Sn₂CGe [#115] was studied in DFT-r2SCAN, where its elastic modulus C33 equals 130.5 GPa and its elastic modulus C44 equals 59.02 GPa.

Al₂AsSb [#160] (under 2 GPa) was studied in DFT-PBE, where its elastic modulus C33 equals 125.2 GPa and its elastic modulus C44 equals 30.33 GPa.

Within WC, BaPbF₆ (barium lead fluoride) [#166] is found to have an elastic modulus C33 of 128.4 GPa, an elastic modulus C44 of 15.96 GPa, a VRH Poisson's ratio of 0.330, a longitudinal acoustic velocity (polycrystalline average) of 3.726 km s⁻¹, a transverse sound velocity v_t of the polycrystalline aggregate of 1.876 km s⁻¹ and a Debye temperature from elastic constants of 249.5 K.

When GaAs (F-43m) is measured, the Poisson's ratio is 0.25 and the transverse speed of sound is 3.35 km/s (300 K). When GaAs (cubic, F-43m) is measured, the longitudinal speed of sound is 5.2 km/s. When GaAs (sphalerite, F-43m) is measured, the Vickers hardness is 7.5 GPa (50 g load). 2H-GaAs was studied in DFT-PBE, where its elastic modulus C33 equals 138.1 GPa, its elastic modulus C44 equals 32.47 GPa, its VRH Poisson's ratio equals 0.229, its empirically estimated Vickers hardness equals 6.029 GPa, its longitudinal acoustic velocity (polycrystalline average) equals 4.742 km s⁻¹ and its transverse sound velocity v_t of the polycrystalline aggregate equals 2.811 km s⁻¹.

Within DFT-PBE, SnSi₃ (tin silicide) [#156] (cell parameters taken from GeSi₃) is found to have an elastic modulus C33 of 223.3 GPa and an elastic modulus C44 of 32.98 GPa.

As measured, InP (F-43m) has a Knoop hardness of 4.51 GPa and a longitudinal speed of sound of 5.13 km/s. As measured, InP (zincblende, F-43m) has a Poisson's ratio of 0.369 (300 K, stress and strain within {111} plane; derived from measured elastic constants, ultrasonic wave velocity) and a transverse speed of sound of 3.1 km/s (300 K). wurtzite InP [#186] was studied in DFT (LDA), where its elastic modulus C33 equals 138.3 GPa, its elastic modulus C44 equals 27.58 GPa, its VRH Poisson's ratio equals 0.296, its empirically estimated Vickers hardness equals 5.048 GPa, its longitudinal acoustic velocity (polycrystalline average) equals 4.869 km s⁻¹ and its transverse sound velocity v_t of the polycrystalline aggregate equals 2.622 km s⁻¹.

Within PBE+D3(BJ), WSSe [#164] is found to have an elastic modulus C33 of 67.75 GPa, an elastic modulus C44 of 21.69 GPa and a VRH Poisson's ratio of 0.198.

When CdTe (F-43m) is measured, the Debye temperature is 160.8 K (from elastic constants, limit T to 0 K). When CdTe (zincblende, F-43m) is measured, the Poisson's ratio is 0.41, the longitudinal speed of sound is 3.4 km/s (300 K) and the transverse speed of sound is 1.7 km/s (300 K). Within DFT-PBE, hexagonal CdTe is found to have an elastic modulus C33 of 65.60 GPa, an elastic modulus C44 of 11.58 GPa, a VRH Poisson's ratio of 0.334, a longitudinal acoustic velocity (polycrystalline average) of 3.186 km s⁻¹, a transverse sound velocity v_t of the polycrystalline aggregate of 1.589 km s⁻¹ and a Debye temperature from elastic constants of 160.1 K.

Ba₂AlNbO₆ (barium aluminum niobium oxide) [#123] was studied in DFT-PBE, where its elastic modulus C33 equals 204.0 GPa, its elastic modulus C44 equals 117.4 GPa, its VRH Poisson's ratio equals 0.228, its longitudinal acoustic velocity (polycrystalline average) equals 6.801 km s⁻¹, its transverse sound velocity v_t of the polycrystalline aggregate equals 4.035 km s⁻¹ and its Debye temperature from elastic constants equals 562.3 K.

SrMgSi (strontium magnesium silicide) [#129] was studied in DFT-PBEsol, where its elastic modulus C33 equals 71.78 GPa, its elastic modulus C44 equals 32.94 GPa, its VRH Poisson's ratio equals 0.207, its longitudinal acoustic velocity (polycrystalline average) equals 5.377 km s⁻¹, its transverse sound velocity v_t of the polycrystalline aggregate equals 3.267 km s⁻¹ and its Debye temperature from elastic constants equals 366.6 K.

ThSbTe [#129] was studied in DFT-PBEsol, where its elastic modulus C33 equals 124.3 GPa, its elastic modulus C44 equals 35.23 GPa, its VRH Poisson's ratio equals 0.306, its longitudinal acoustic velocity (polycrystalline average) equals 3.675 km s⁻¹, its transverse sound velocity v_t of the polycrystalline aggregate equals 1.942 km s⁻¹ and its Debye temperature from elastic constants equals 210.7 K.

Li₂TaVO₆ (lithium tantalum vanadium oxide) [#148] was studied in DFT-PBE, where its elastic modulus C33 equals 281.8 GPa and its elastic modulus C44 equals 108.6 GPa.